DFT results

BiNiHf (F-43m)
functional: DFT (r2SCAN)
cell volume per atom: 19.9 A^3/atom

Ti3Na2O7 (P21/m)
functional: hybrid DFT (HSE06)
cell volume per atom: 12.0 A^3/atom
observed: volume 12.16 Å³/atom (diffraction)

YPr15I16O80 (C2)
functional: DFT (r2SCAN)
cell volume per atom: 14.8 A^3/atom

Cr8Y7SrTe8O48 (P-1)
functional: r2SCAN+U
cell volume per atom: 12.4 A^3/atom

MgZn3Se4 (I-42m)
functional: HSEsol
cell volume per atom: 23.2 A^3/atom

SnHgK2Te4 (I-42m)
functional: DFT (r2SCAN)
cell volume per atom: 35.2 A^3/atom

Mg3TeO6 (R3)
functional: r2SCAN+rVV10
cell volume per atom: 10.4 A^3/atom

NiHf2 (I4/mcm)
functional: DFT-LDA
cell volume per atom: 16.7 A^3/atom
observed: volume 17.95 Å³/atom (diffraction)